[DFT-r2SCAN] LiBO2 (space group #14): lattice thermal conductivity in its best direction at 300 K by the Boltzmann equation in r2SCAN = 14.23 W/(m K)
[DFT-r2SCAN] ScSbO4 (space group #13), temperature: 300: lattice thermal conductivity in its best direction at 300 K by the Boltzmann equation in r2SCAN = 18.06 W/(m K), mean lattice thermal conductivity with one isotope of each element at 300 K by the Boltzmann equation in r2SCAN = 15.93 W/(m K), share of the heat-carrying phonons' scattering that is by four-phonon collisions at 300 K by the Boltzmann equation in r2SCAN = 2.3 %, free path beyond which half of the heat is carried at 300 K by the Boltzmann equation in r2SCAN = 58.8 nm, lattice thermal conductivity along a at 300 K by the Boltzmann equation in r2SCAN = 14.99 W/(m K), lattice thermal conductivity along b at 300 K by the Boltzmann equation in r2SCAN = 14.58 W/(m K)
[DFT-r2SCAN] BiNiCoZr2BaSb2 (space group #156), temperature: 300: lattice thermal conductivity in its best direction at 300 K by the Boltzmann equation in r2SCAN = 5.29 W/(m K), mean lattice thermal conductivity with one isotope of each element at 300 K by the Boltzmann equation in r2SCAN = 4.74 W/(m K), share of the heat-carrying phonons' scattering that is by four-phonon collisions at 300 K by the Boltzmann equation in r2SCAN = 4.0 %, free path beyond which half of the heat is carried at 300 K by the Boltzmann equation in r2SCAN = 35.3 nm, lattice thermal conductivity along a at 300 K by the Boltzmann equation in r2SCAN = 5.29 W/(m K), lattice thermal conductivity along b at 300 K by the Boltzmann equation in r2SCAN = 5.29 W/(m K)
[DFT-r2SCAN] Mg5BaAs4 (space group #164): lattice thermal conductivity in its best direction at 300 K by the Boltzmann equation in r2SCAN = 1.45 W/(m K)
[r2SCAN+rVV10] zincblende AlP, temperature: 300: lattice thermal conductivity in its best direction at 300 K by the Boltzmann equation in r2SCAN = 105.66 W/(m K), mean lattice thermal conductivity with one isotope of each element at 300 K by the Boltzmann equation in r2SCAN = 105.66 W/(m K), share of the heat-carrying phonons' scattering that is by four-phonon collisions at 300 K by the Boltzmann equation in r2SCAN = 9.0 %, free path beyond which half of the heat is carried at 300 K by the Boltzmann equation in r2SCAN = 218.3 nm, lattice thermal conductivity along a at 300 K by the Boltzmann equation in r2SCAN = 105.66 W/(m K), lattice thermal conductivity along b at 300 K by the Boltzmann equation in r2SCAN = 105.66 W/(m K); vs observed: thermal conductivity 92 W/(m K) (sphalerite, 300 K)
[r2SCAN+rVV10] CuHg2GaTe4 (space group I-42m), temperature: 300 (remark: without scattering by electrons): lattice thermal conductivity in its best direction at 300 K by the Boltzmann equation in r2SCAN = 1.60 W/(m K), mean lattice thermal conductivity with one isotope of each element at 300 K by the Boltzmann equation in r2SCAN = 1.41 W/(m K), lattice thermal conductivity along a at 300 K by the Boltzmann equation in r2SCAN = 1.60 W/(m K), lattice thermal conductivity along b at 300 K by the Boltzmann equation in r2SCAN = 1.60 W/(m K), lattice thermal conductivity along c at 300 K by the Boltzmann equation in r2SCAN = 1.01 W/(m K)
[r2SCAN+rVV10] α-SnSe (space group Pnma), temperature: 300: lattice thermal conductivity in its best direction at 300 K by the Boltzmann equation in r2SCAN = 2.67 W/(m K), mean lattice thermal conductivity with one isotope of each element at 300 K by the Boltzmann equation in r2SCAN = 1.87 W/(m K), share of the heat-carrying phonons' scattering that is by four-phonon collisions at 300 K by the Boltzmann equation in r2SCAN = 16.0 %, free path beyond which half of the heat is carried at 300 K by the Boltzmann equation in r2SCAN = 12.0 nm, lattice thermal conductivity along a at 300 K by the Boltzmann equation in r2SCAN = 1.05 W/(m K), lattice thermal conductivity along b at 300 K by the Boltzmann equation in r2SCAN = 2.67 W/(m K); vs observed: thermal conductivity 0.65 W/(m K) (polycrystal, 300 K, total)
[DFT-r2SCAN] Sn2CuIrHf2 (space group #122), temperature: 300: lattice thermal conductivity in its best direction at 300 K by the Boltzmann equation in r2SCAN = 9.08 W/(m K), mean lattice thermal conductivity with one isotope of each element at 300 K by the Boltzmann equation in r2SCAN = 9.16 W/(m K), share of the heat-carrying phonons' scattering that is by four-phonon collisions at 300 K by the Boltzmann equation in r2SCAN = 2.8 %, free path beyond which half of the heat is carried at 300 K by the Boltzmann equation in r2SCAN = 82.4 nm, lattice thermal conductivity along a at 300 K by the Boltzmann equation in r2SCAN = 9.08 W/(m K), lattice thermal conductivity along b at 300 K by the Boltzmann equation in r2SCAN = 9.08 W/(m K)
[DFT-r2SCAN] AlGaN2 (space group #160), temperature: 300, grain: 20: lattice thermal conductivity in its best direction at 300 K by the Boltzmann equation in r2SCAN = 171.16 W/(m K), mean lattice thermal conductivity with one isotope of each element at 300 K by the Boltzmann equation in r2SCAN = 167.44 W/(m K), share of the heat-carrying phonons' scattering that is by four-phonon collisions at 300 K by the Boltzmann equation in r2SCAN = 2.2 %, free path beyond which half of the heat is carried at 300 K by the Boltzmann equation in r2SCAN = 253.2 nm, lattice thermal conductivity along a at 300 K by the Boltzmann equation in r2SCAN = 171.16 W/(m K), lattice thermal conductivity along b at 300 K by the Boltzmann equation in r2SCAN = 171.16 W/(m K)
[r2SCAN+rVV10] InAl4As5 (space group I-4m2), temperature: 300: lattice thermal conductivity in its best direction at 300 K by the Boltzmann equation in r2SCAN = 32.25 W/(m K), mean lattice thermal conductivity with one isotope of each element at 300 K by the Boltzmann equation in r2SCAN = 26.26 W/(m K), share of the heat-carrying phonons' scattering that is by four-phonon collisions at 300 K by the Boltzmann equation in r2SCAN = 13.4 %, free path beyond which half of the heat is carried at 300 K by the Boltzmann equation in r2SCAN = 147.4 nm, lattice thermal conductivity along a at 300 K by the Boltzmann equation in r2SCAN = 32.25 W/(m K), lattice thermal conductivity along b at 300 K by the Boltzmann equation in r2SCAN = 32.25 W/(m K)
[r2SCAN+rVV10] BeZnTe2 (space group #160), temperature: 300: lattice thermal conductivity in its best direction at 300 K by the Boltzmann equation in r2SCAN = 23.39 W/(m K), mean lattice thermal conductivity with one isotope of each element at 300 K by the Boltzmann equation in r2SCAN = 23.99 W/(m K), share of the heat-carrying phonons' scattering that is by four-phonon collisions at 300 K by the Boltzmann equation in r2SCAN = 12.8 %, free path beyond which half of the heat is carried at 300 K by the Boltzmann equation in r2SCAN = 155.9 nm, lattice thermal conductivity along a at 300 K by the Boltzmann equation in r2SCAN = 23.39 W/(m K), lattice thermal conductivity along b at 300 K by the Boltzmann equation in r2SCAN = 23.39 W/(m K)
[DFT-r2SCAN] Mg20Ag3Lu6Li3S32 (space group #155), temperature: 300: lattice thermal conductivity in its best direction at 300 K by the Boltzmann equation in r2SCAN = 1.52 W/(m K), mean lattice thermal conductivity with one isotope of each element at 300 K by the Boltzmann equation in r2SCAN = 1.37 W/(m K), share of the heat-carrying phonons' scattering that is by four-phonon collisions at 300 K by the Boltzmann equation in r2SCAN = 17.0 %, free path beyond which half of the heat is carried at 300 K by the Boltzmann equation in r2SCAN = 34.6 nm, lattice thermal conductivity along a at 300 K by the Boltzmann equation in r2SCAN = 1.29 W/(m K), lattice thermal conductivity along b at 300 K by the Boltzmann equation in r2SCAN = 1.29 W/(m K)
[DFT-r2SCAN] Ga12ZnK4Sb4P6 (space group #217), temperature: 300: lattice thermal conductivity in its best direction at 300 K by the Boltzmann equation in r2SCAN = 1.90 W/(m K), share of the heat-carrying phonons' scattering that is by four-phonon collisions at 300 K by the Boltzmann equation in r2SCAN = 10.6 %, free path beyond which half of the heat is carried at 300 K by the Boltzmann equation in r2SCAN = 59.8 nm, lattice thermal conductivity along a at 300 K by the Boltzmann equation in r2SCAN = 1.90 W/(m K), lattice thermal conductivity along b at 300 K by the Boltzmann equation in r2SCAN = 1.90 W/(m K), lattice thermal conductivity along c at 300 K by the Boltzmann equation in r2SCAN = 1.90 W/(m K)
[DFT-r2SCAN] MgNaBrCl2 (space group #62), temperature: 300: lattice thermal conductivity in its best direction at 300 K by the Boltzmann equation in r2SCAN = 1.37 W/(m K), mean lattice thermal conductivity with one isotope of each element at 300 K by the Boltzmann equation in r2SCAN = 1.31 W/(m K), share of the heat-carrying phonons' scattering that is by four-phonon collisions at 300 K by the Boltzmann equation in r2SCAN = 12.0 %, free path beyond which half of the heat is carried at 300 K by the Boltzmann equation in r2SCAN = 9.7 nm, lattice thermal conductivity along a at 300 K by the Boltzmann equation in r2SCAN = 1.37 W/(m K), lattice thermal conductivity along b at 300 K by the Boltzmann equation in r2SCAN = 1.30 W/(m K)
[DFT-r2SCAN] CaNaKSiS4 (space group #24): lattice thermal conductivity in its best direction at 300 K by the Boltzmann equation in r2SCAN = 1.61 W/(m K)
[DFT-r2SCAN] Tl2CuCdScTe4 (space group P3m1), temperature: 300: lattice thermal conductivity in its best direction at 300 K by the Boltzmann equation in r2SCAN = 0.88 W/(m K), mean lattice thermal conductivity with one isotope of each element at 300 K by the Boltzmann equation in r2SCAN = 0.67 W/(m K), share of the heat-carrying phonons' scattering that is by four-phonon collisions at 300 K by the Boltzmann equation in r2SCAN = 19.1 %, free path beyond which half of the heat is carried at 300 K by the Boltzmann equation in r2SCAN = 4.3 nm, lattice thermal conductivity along a at 300 K by the Boltzmann equation in r2SCAN = 0.88 W/(m K), lattice thermal conductivity along b at 300 K by the Boltzmann equation in r2SCAN = 0.88 W/(m K)
[DFT-r2SCAN] Gd3PSe3 (space group #221), temperature: 300 (remark: without scattering by spins): lattice thermal conductivity in its best direction at 300 K by the Boltzmann equation in r2SCAN = 5.75 W/(m K), mean lattice thermal conductivity with one isotope of each element at 300 K by the Boltzmann equation in r2SCAN = 5.84 W/(m K), lattice thermal conductivity along a at 300 K by the Boltzmann equation in r2SCAN = 5.75 W/(m K), lattice thermal conductivity along b at 300 K by the Boltzmann equation in r2SCAN = 5.75 W/(m K), lattice thermal conductivity along c at 300 K by the Boltzmann equation in r2SCAN = 5.75 W/(m K)
[r2SCAN+rVV10] In6Cu3TlSiTe13 (space group #1): lattice thermal conductivity in its best direction at 300 K by the Boltzmann equation in r2SCAN = 0.77 W/(m K)
[DFT-r2SCAN] ZrBa4Sb4 (space group #2), temperature: 300: lattice thermal conductivity in its best direction at 300 K by the Boltzmann equation in r2SCAN = 0.55 W/(m K), mean lattice thermal conductivity with one isotope of each element at 300 K by the Boltzmann equation in r2SCAN = 0.47 W/(m K), share of the heat-carrying phonons' scattering that is by four-phonon collisions at 300 K by the Boltzmann equation in r2SCAN = 16.1 %, free path beyond which half of the heat is carried at 300 K by the Boltzmann equation in r2SCAN = 5.4 nm, lattice thermal conductivity along a at 300 K by the Boltzmann equation in r2SCAN = 0.49 W/(m K), lattice thermal conductivity along b at 300 K by the Boltzmann equation in r2SCAN = 0.47 W/(m K)
[DFT-r2SCAN] Ga2Ag2TeS3 (space group #5): lattice thermal conductivity in its best direction at 300 K by the Boltzmann equation in r2SCAN = 0.72 W/(m K)
[DFT-r2SCAN] B1 AlN: lattice thermal conductivity in its best direction at 300 K by the Boltzmann equation in r2SCAN = 75.43 W/(m K)
[DFT-r2SCAN] AuCuAgY3Te6 (space group #143), temperature: 300: lattice thermal conductivity in its best direction at 300 K by the Boltzmann equation in r2SCAN = 0.62 W/(m K), mean lattice thermal conductivity with one isotope of each element at 300 K by the Boltzmann equation in r2SCAN = 0.56 W/(m K), share of the heat-carrying phonons' scattering that is by four-phonon collisions at 300 K by the Boltzmann equation in r2SCAN = 24.0 %, free path beyond which half of the heat is carried at 300 K by the Boltzmann equation in r2SCAN = 37.3 nm, lattice thermal conductivity along a at 300 K by the Boltzmann equation in r2SCAN = 0.62 W/(m K), lattice thermal conductivity along b at 300 K by the Boltzmann equation in r2SCAN = 0.62 W/(m K)
[DFT-r2SCAN] SnGe2O6 (space group P-31m), temperature: 300: lattice thermal conductivity in its best direction at 300 K by the Boltzmann equation in r2SCAN = 31.65 W/(m K), mean lattice thermal conductivity with one isotope of each element at 300 K by the Boltzmann equation in r2SCAN = 32.18 W/(m K), share of the heat-carrying phonons' scattering that is by four-phonon collisions at 300 K by the Boltzmann equation in r2SCAN = 2.0 %, free path beyond which half of the heat is carried at 300 K by the Boltzmann equation in r2SCAN = 111.8 nm, lattice thermal conductivity along a at 300 K by the Boltzmann equation in r2SCAN = 30.55 W/(m K), lattice thermal conductivity along b at 300 K by the Boltzmann equation in r2SCAN = 30.55 W/(m K)
[r2SCAN+rVV10] K2ZnSnTe4 (space group I-42m), temperature: 300: lattice thermal conductivity in its best direction at 300 K by the Boltzmann equation in r2SCAN = 2.57 W/(m K), mean lattice thermal conductivity with one isotope of each element at 300 K by the Boltzmann equation in r2SCAN = 1.57 W/(m K), share of the heat-carrying phonons' scattering that is by four-phonon collisions at 300 K by the Boltzmann equation in r2SCAN = 11.0 %, free path beyond which half of the heat is carried at 300 K by the Boltzmann equation in r2SCAN = 21.9 nm, lattice thermal conductivity along a at 300 K by the Boltzmann equation in r2SCAN = 1.03 W/(m K), lattice thermal conductivity along b at 300 K by the Boltzmann equation in r2SCAN = 1.03 W/(m K)
[DFT-r2SCAN] scheelite HfGeO4, temperature: 300: lattice thermal conductivity in its best direction at 300 K by the Boltzmann equation in r2SCAN = 13.76 W/(m K), mean lattice thermal conductivity with one isotope of each element at 300 K by the Boltzmann equation in r2SCAN = 12.51 W/(m K), share of the heat-carrying phonons' scattering that is by four-phonon collisions at 300 K by the Boltzmann equation in r2SCAN = 2.1 %, free path beyond which half of the heat is carried at 300 K by the Boltzmann equation in r2SCAN = 57.5 nm, lattice thermal conductivity along a at 300 K by the Boltzmann equation in r2SCAN = 13.76 W/(m K), lattice thermal conductivity along b at 300 K by the Boltzmann equation in r2SCAN = 13.76 W/(m K)
[DFT-r2SCAN] alpha-Si3N4 (space group #159), temperature: 300: lattice thermal conductivity in its best direction at 300 K by the Boltzmann equation in r2SCAN = 179.09 W/(m K), mean lattice thermal conductivity with one isotope of each element at 300 K by the Boltzmann equation in r2SCAN = 151.90 W/(m K), share of the heat-carrying phonons' scattering that is by four-phonon collisions at 300 K by the Boltzmann equation in r2SCAN = 1.3 %, free path beyond which half of the heat is carried at 300 K by the Boltzmann equation in r2SCAN = 626.8 nm, lattice thermal conductivity along a at 300 K by the Boltzmann equation in r2SCAN = 132.75 W/(m K), lattice thermal conductivity along b at 300 K by the Boltzmann equation in r2SCAN = 132.75 W/(m K); vs observed: thermal conductivity 59 W/(m K) (300 K)
[DFT-r2SCAN] Cu3V4WO16 (space group P-1), temperature: 300 (remark: without scattering by spins): lattice thermal conductivity in its best direction at 300 K by the Boltzmann equation in r2SCAN = 3.90 W/(m K), mean lattice thermal conductivity with one isotope of each element at 300 K by the Boltzmann equation in r2SCAN = 2.64 W/(m K), lattice thermal conductivity along a at 300 K by the Boltzmann equation in r2SCAN = 3.80 W/(m K), lattice thermal conductivity along b at 300 K by the Boltzmann equation in r2SCAN = 1.87 W/(m K), lattice thermal conductivity along c at 300 K by the Boltzmann equation in r2SCAN = 2.19 W/(m K)
[DFT-r2SCAN] NbAlBa2O6 (space group #225), temperature: 300: lattice thermal conductivity in its best direction at 300 K by the Boltzmann equation in r2SCAN = 9.03 W/(m K), mean lattice thermal conductivity with one isotope of each element at 300 K by the Boltzmann equation in r2SCAN = 9.07 W/(m K), share of the heat-carrying phonons' scattering that is by four-phonon collisions at 300 K by the Boltzmann equation in r2SCAN = 4.4 %, free path beyond which half of the heat is carried at 300 K by the Boltzmann equation in r2SCAN = 48.7 nm, lattice thermal conductivity along a at 300 K by the Boltzmann equation in r2SCAN = 9.03 W/(m K), lattice thermal conductivity along b at 300 K by the Boltzmann equation in r2SCAN = 9.03 W/(m K)
[DFT-r2SCAN] Pt3CaO6 (space group #71): lattice thermal conductivity in its best direction at 300 K by the Boltzmann equation in r2SCAN = 12.49 W/(m K), ratio of the lattice thermal conductivity to the linear expansion at 300 K in r2SCAN = 1.48 MW/m
[DFT-r2SCAN] Cu4CdZnO8 (space group I-4), temperature: 300: lattice thermal conductivity in its best direction at 300 K by the Boltzmann equation in r2SCAN = 3.53 W/(m K), mean lattice thermal conductivity with one isotope of each element at 300 K by the Boltzmann equation in r2SCAN = 2.95 W/(m K), share of the heat-carrying phonons' scattering that is by four-phonon collisions at 300 K by the Boltzmann equation in r2SCAN = 18.4 %, free path beyond which half of the heat is carried at 300 K by the Boltzmann equation in r2SCAN = 11.0 nm, lattice thermal conductivity along a at 300 K by the Boltzmann equation in r2SCAN = 2.63 W/(m K), lattice thermal conductivity along b at 300 K by the Boltzmann equation in r2SCAN = 2.63 W/(m K)
[DFT-r2SCAN] LiK2AsO4 (space group #19), temperature: 300: lattice thermal conductivity in its best direction at 300 K by the Boltzmann equation in r2SCAN = 0.92 W/(m K), mean lattice thermal conductivity with one isotope of each element at 300 K by the Boltzmann equation in r2SCAN = 0.83 W/(m K), share of the heat-carrying phonons' scattering that is by four-phonon collisions at 300 K by the Boltzmann equation in r2SCAN = 22.0 %, free path beyond which half of the heat is carried at 300 K by the Boltzmann equation in r2SCAN = 4.7 nm, lattice thermal conductivity along a at 300 K by the Boltzmann equation in r2SCAN = 0.92 W/(m K), lattice thermal conductivity along b at 300 K by the Boltzmann equation in r2SCAN = 0.88 W/(m K)
[DFT-r2SCAN] LiMgAlF6 (space group P312), temperature: 300: lattice thermal conductivity in its best direction at 300 K by the Boltzmann equation in r2SCAN = 8.12 W/(m K), mean lattice thermal conductivity with one isotope of each element at 300 K by the Boltzmann equation in r2SCAN = 7.90 W/(m K), share of the heat-carrying phonons' scattering that is by four-phonon collisions at 300 K by the Boltzmann equation in r2SCAN = 5.0 %, free path beyond which half of the heat is carried at 300 K by the Boltzmann equation in r2SCAN = 18.4 nm, lattice thermal conductivity along a at 300 K by the Boltzmann equation in r2SCAN = 7.73 W/(m K), lattice thermal conductivity along b at 300 K by the Boltzmann equation in r2SCAN = 7.73 W/(m K)